Calculated properties

Q: What does HSE06+D3 give for triclinic C16H4F6P2Te2 (space group P-1)?
A: The computed band gap is 1.7 eV.

Task: estimate the OFR2 result for foordite (Nb2SnO6) (+4.5% (001) biaxial strain).
Answer: computed band gap 2.0 eV
When unstrained Nb2SnO6 (C2/c) is measured, the band gap is 2.4 eV.

Task: estimate the PBEsol result for rhombohedral SnCaO3 (space group R-3) (-3% (0001) biaxial strain).
Answer: computed band gap 3.4 eV
As measured, unstrained SnCaO3 (R-3) has a band gap of 4.4 eV (powder, optical absorption).

Q: What does SG4 give for tetragonal Ga5N4P (space group I-4m2) (-0.5% (001) biaxial strain)?
A: The computed band gap is 0.0 eV.